Computed values

PET-OMAD-S (machine-learned potential) gives CuYS₂ (space group C2/m, #12) an isotropic shear modulus μ (Hill approximation) of 34.41 GPa, an E_Hill of 88.89 GPa, a polycrystalline Poisson's ratio ν (Hill average) of 0.292, an aggregate compressional wave velocity V_P of 5.072 km/s, an aggregate shear-wave velocity V_S of 2.750 km/s and a Debye temperature from elastic wave velocities of 337.9 K.
PBEsol+D3 gives Bi₇SbSe₁₂ (space group Pm, #6) a direction-averaged hole mass m_h (harmonic mean) of 1.307 m_e.
PBEsol predicts that VTaIn₆O₈ (space group Pmm2, #25) ((001) biaxial strain, ε = +1.6%) has a computed VBM–CBM gap of 1.05 eV.
PBEsol gives Al₂NiMn₂B₂ (space group Cmmm, #65) a DOS within ~0.2 eV of E_F of 0.488 states/eV per atom, a spin polarization near E_F of 2.71 % and a largest atomic spin magnetic moment of 0.098 μ_B.
HSE06 predicts that CdPb₃S₂Se₂ (space group R3m, #160) ((112̄0) biaxial strain, ε = -1.5%) has a computed smallest valence-to-conduction band gap at the same k-point of 0.980 eV, a strain-induced change in total energy of 3.239 meV atom⁻¹ and an average in-plane normal stress (+ tensile, − compressive) of -1.306 GPa.
r2SCAN+rVV10 gives magnesium molybdate (space group C2/c, #15) a volume of 11.6 Å3/atom. Experiment gives MgMoO4 (C2/m) a volume of 13.23 Å³/atom (293 K, diffraction).
PBEsol+SOC gives NiEr₂BaO₅ (space group Immm, #71) a total magnetic moment per atom of 0.76 μ_B/atom.
r²SCAN predicts that NbHfF₆ (space group Fm3̄m, #225) has a crystal density of 4.508 g/cm3 and a cell length a of 8.281 Å.